{"compound": "(110)-oriented orthorhombic SrAg₂ surface", "space_group": "Imma", "system": "4.0 Å thick film", "method": "GGA-PBEsol", "mean distance to the nearest neighbour [Å]": 2.840, "distance between the film's outermost nuclei [Å]": 2.719, "shortest distance between two atoms [Å]": 2.716}
{"compound": "δ′-NbN", "space_group": "P6₃/mmc", "method": "LDA (VWN)", "density of states within about 0.4 eV of the Fermi level [states/eV per atom]": 0.218}
{"compound": "hexagonal Hf₅ZrN₆", "space_group": "P6̄2m", "method": "r²SCAN", "density of states within about 0.4 eV of the Fermi level [states/eV per atom]": 0.248}
{"compound": "WP", "system": "slab model of the (100) surface, thickness ≈ 9 Å", "method": "PW91", "work function [eV]": 4.99}
{"compound": "monoclinic Nb₂WVO₈", "space_group": "P2/m", "system": "F atom occupying an O lattice site (next to 1 Nb and 2 V), 12.5% F-doped", "method": "DFT-LDA", "remark": "doubtful: the cell's symmetry or starting geometry may have kept it from a lower structure", "density of states within about 0.4 eV of the Fermi level [states/eV per atom]": 0.498, "spin polarisation near the Fermi level [%]": 6.93, "net spin moment of the cell [μB]": 0.762, "largest spin moment on one atom [μB]": 0.587}
{"compound": "(010)-oriented orthorhombic YSc₃InN₅ surface", "space_group": "Imm2", "system": "6.9 Å thick film", "method": "GGA-PBEsol", "electron affinity [eV]": 3.06}
{"compound": "(001)-oriented pyrite-type OsS₂ surface", "system": "5.7 Å thick film", "method": "GGA-PBE", "surface energy [J/m2]": 1.31}
{"compound": "Pt", "space_group": "Fm-3m", "system": "(111) surface, 6.9 Å film", "expt.": "Pt (Fm-3m): mean surface energy 2.28 J/m² (at the melting point)", "method": "PET-OMAD-S (machine-learned potential)", "surface energy [J/m2]": 1.63}
{"compound": "(112̄0)-oriented rhombohedral ScCdInO₄ surface", "space_group": "R3m", "system": "8.7 Å thick film", "method": "GGA-PBE", "ionization potential [eV]": 5.47}
{"compound": "(101̄0)-oriented layered hexagonal AlN surface", "system": "8.6 Å thick film", "expt.": "AlN (F-43m): smallest direct gap 5.93 eV (film, spectroscopic ellipsometry)", "method": "PBE0@PBE", "calculated smallest direct gap [eV]": 3.773}
{"compound": "monoclinic BiNbS₂Se₂", "space_group": "Pm", "system": "atomically thin sheet, 1 layer thick", "method": "HSE", "remark": "doubtful: the step to a band edge, which was taken from another method's bands, may not hold here", "calculated smallest direct gap [eV]": 0.770}
{"compound": "(100)-oriented tetragonal YNi₂Ge₂ surface", "space_group": "I4/mmm", "system": "4.1 Å thick film", "method": "GGA-PBE", "mean distance to the nearest neighbour [Å]": 2.397, "distance between the film's outermost nuclei [Å]": 2.730, "shortest distance between two atoms [Å]": 2.327}
{"compound": "Nb2S5", "space_group": "C2", "system": "(100) surface, 7.8 Å film", "method": "GGA-PBE", "electron affinity [eV]": 5.32}
{"compound": "NiSi2", "space_group": "Fm-3m", "system": "(110) surface, 3.8 Å film", "expt.": "NiSi2 (Fm-3m): work function 5.03 eV", "method": "DFT-LDA", "work function [eV]": 4.67}
{"compound": "tetragonal CdZnO₂", "space_group": "P4̄m2", "system": "neutral vacant Cd site, 32-atom supercell, -2.4% in-plane biaxial strain, (001)-oriented in the ordered crystal's frame, pure-element reservoirs", "method": "MACE-MPA-0 (machine-learned potential)", "formation energy [eV]": 3.46}
{"compound": "monoclinic BiSb₃Se₂Te₄", "space_group": "Pm", "system": "atomically thin sheet, 1 layer thick", "method": "PBE+D3(BJ)", "mean distance to the nearest neighbour [Å]": 2.932, "height between the outermost atoms [Å]": 7.349, "lattice constant a [Å]": 4.187, "lattice constant b [Å]": 7.268}
{"compound": "orthorhombic W₂GeSi₃", "space_group": "Amm2", "method": "PET-OMat-S (machine-learned potential)", "bulk modulus [GPa]": 203}
{"compound": "hexagonal TaNb₂N₃", "space_group": "P6̄m2", "system": "neutral O at an interstitial site, +1.5% biaxial (0001) strain, 24-atom supercell, elemental reference states", "method": "GGA-PBEsol", "formation energy [eV]": 0.10}
{"compound": "(110)-oriented orthorhombic RuCo₃Ni₂ surface", "space_group": "Pmmm", "system": "8.1 Å thick film", "method": "GGA-PBEsol", "work function [eV]": 5.18}
{"compound": "Mg3ZnO4", "space_group": "Pm-3m", "system": "neutral Mg vacancy, 32-atom cell", "method": "GGA-PBE", "remark": "doubtful: the moment doesn't fit the electron count, so bands are partly filled on this k-mesh", "net spin moment of the cell [μB]": 0.738, "largest spin moment on one atom [μB]": 0.048}
{"compound": "(100)-oriented monoclinic Rh₃Co₂Al₅ surface", "space_group": "C2/m", "system": "6.0 Å thick film", "method": "GGA-PBE", "work function [eV]": 4.54}
{"compound": "trigonal CdZnSeTe", "space_group": "P3m1", "system": "Bi atom occupying a Te lattice site (site 3 of 3), substitution level 1/9", "method": "GGA-PBE", "remark": "doubtful: the moment doesn't fit the electron count, so bands are partly filled on this k-mesh", "net spin moment of the cell [μB]": 0.555, "largest spin moment on one atom [μB]": 0.061}
{"compound": "trigonal GaB₅P₃As₃", "space_group": "P3m1", "system": "Zn atom occupying a B lattice site (site 3 of 5), substitution level 1/15", "method": "r²SCAN", "substitution energy [eV]": 0.45}
{"compound": "tetragonal Cu₂ZnSnS₄", "space_group": "I4̄2m", "system": "neutral vacant S site, 32-atom host supercell", "method": "GGA-PBE", "mean outward shift of the defect site's first shell of neighbours [Å]": 0.319, "largest shift of a host atom [Å]": 0.717}
{"compound": "tetragonal Ni₃S₄", "space_group": "I4₁/amd", "system": "Mg atom occupying a Ni lattice site (4-fold site), substitution level 1/12", "method": "optB88-vdW", "density of states within about 0.4 eV of the Fermi level [states/eV per atom]": 0.630}
{"compound": "NiO", "space_group": "Fm-3m", "system": "Li substituting for Ni, 12.5% Li", "method": "GGA-PBEsol", "remark": "not the ground state", "mean distance from the doped site to its 6 nearest neighbours [Å]": 2.050}
{"compound": "orthorhombic AlIn₃P₂As₂", "space_group": "Fmm2", "method": "GGA-PBEsol", "hole mass (harmonic mean over directions) [m_e]": 0.117, "energy of mixing from In2PAs and Al2PAs in the P-4m2 structure [meV/atom]": 2.483}
{"compound": "Sc6InGaAl4N12", "space_group": "P-1", "method": "r²SCAN0", "calculated band gap [eV]": 3.40}
{"compound": "orthorhombic NiTiO₂Br₂", "space_group": "Pmm2", "system": "atomically thin sheet, 2 monolayers", "method": "LDA+U", "magnetic moment [μB/atom]": 0.33}
{"compound": "monoclinic In₂GaAlSbAs₃", "space_group": "Cm", "method": "GGA-PBE", "energy of mixing from In2GaAlSb4 and In2GaAlAs4 in the R3m structure [meV/atom]": 0.308}
{"compound": "tetragonal Cs₂Cu₂TiSe₄", "space_group": "P4₂/mcm", "system": "Pt atom occupying a Cu lattice site, substitution level 1/8", "method": "GGA-PBE", "remark": "doubtful: the moment doesn't fit the electron count, so bands are partly filled on this k-mesh", "net spin moment of the cell [μB]": 0.778, "largest spin moment on one atom [μB]": 0.279}
{"compound": "monoclinic W₂S₃Se", "space_group": "Pm", "system": "atomically thin sheet, 1 layer thick", "method": "vdW-DF-C09", "remark": "doubtful", "ionization potential [eV]": 5.63}